Computed values

MACE-MPA-0 (machine-learned potential) predicts that ZrSiGe₂ (Pmm2, no. 25) (remark: without LO-TO splitting) has a highest Γ-point phonon frequency of 304 cm-1.

GGA-PBE predicts that ordered Si₀.₅Ge₀.₅ (P-6m2, no. 187) (biaxially strained by +1.6% in the (10-10) plane) (remark: without LO-TO splitting) has a highest Γ-point phonon frequency of 461 cm-1. As measured, Si0.5Ge0.5 (diamond-type random alloy, Fd-3m) has a highest zone-centre phonon of 490 cm⁻¹ (film, 300 K, Raman scattering).

LDA predicts that AlSn (P-6m2, no. 187) (-3% [0001] uniaxial strain) (remark: without LO-TO splitting) has a highest Γ-point phonon frequency of 241 cm-1.

PET-OMat-S (machine-learned potential) predicts that Au2Cu2SnSb (I4mm) (remark: without LO-TO splitting) has a highest Γ-point phonon frequency of 164 cm-1.

PET-OMat-S (machine-learned potential) predicts that ordered Al₀.₇₅In₀.₂₅N (P-43m, no. 215) (lattice parameters set to InGa₃N₄ values) (remark: without LO-TO splitting) has a highest Γ-point phonon frequency of 622 cm-1.

MACE-MPA-0 (machine-learned potential) gives AuAlS₂ (C2/m, no. 12) (remark: without LO-TO splitting) a highest Γ-point phonon frequency of 374 cm-1.

EDIP (force field) gives 2H-Si (remark: without LO-TO splitting) a highest Γ-point phonon frequency of 624 cm-1. In the lab, Si (P63/mmc) shows a highest zone-centre phonon of 516 cm⁻¹ (4-layer polytype, powder, Raman at room temperature).

PET-OMat-S (machine-learned potential) gives InBPAs (R3m, no. 160) (remark: without LO-TO splitting) a highest Γ-point phonon frequency of 692 cm-1.